Computed values

At the RPBE level, titanium monoarsenide (space group P6_3/mmc) shows a density of states N(E) averaged over approximately EF ± 0.2 eV of 0.472 states/eV per atom.
At the PBE level, Nb3C2 (space group Pnma) shows a crystallographic density Dx of 8.049 g cm⁻³, a mean nearest-neighbor separation of 2.244 Å, an a-axis lattice constant of 6.130 Å, a lattice constant b of 3.205 Å, a c of 12.71 Å and a mean first-shell distance at the Nb site of 2.327 Å.
According to rev-vdW-DF2, Si3C2 (space group R3m) (-1.5% biaxial strain in the (0001) plane) has a density of states N(E) averaged over approximately EF ± 0.2 eV of 0.157 states/eV per atom, a strain energy of 4.555 meV per atom and a ⟨σ∥⟩ (tension positive) of -4.199 GPa.
According to PW91, Ga6NP5 (space group C222) ((001)-plane biaxial strain: +1.2%) has an electron band mass of 0.09 m_0.
At the PBE level, an ultrathin sheet of GeSSe (remark: doubtful) shows an E_vac − E_CBM of 5.54 eV.
At the rVV10 level, alpha-germanium(II) sulfide shows a V/N of 22.2 Å^3/atom. In the lab, it shows a volume of 20.48 Å³/atom (diffraction).
According to revPBE, CaMg2 (space group P6_3/mmc) has a V/N of 29.0 Å^3/atom. When it is measured, the volume is 28.62 Å³/atom (diffraction).
According to PBE, PtCo3Ge2Si2 (space group Amm2) has a crystallographic density Dx of 9.191 g cm⁻³, a mean nearest-neighbor separation of 2.403 Å, an a-axis lattice constant of 3.521 Å, a lattice constant b of 5.921 Å, a c of 9.936 Å and a mean first-shell distance at the Co site of 2.562 Å.
At the rVV10 level, ordered Ta0.5Nb0.5S2 (space group P-6m2) shows a ΔEf of -1.16 eV atom⁻¹.
According to PBE, Pb2SSe (space group P4/mmm) (at 1 GPa) has a calculated min. direct gap of 0.293 eV. In the lab, PbS0.5Se0.5 (alloy, Fm-3m) at ambient pressure shows a band gap of 0.33 eV (300 K).
According to PET-OMAD-S (machine-learned potential), hexagonal Li3Sb (space group P63/mmc) has a ΔEf of -0.65 eV atom⁻¹.
At the PBEsol level, Au2CuSn3 (space group C2/m) shows a calculated energy gap of 0.00 eV.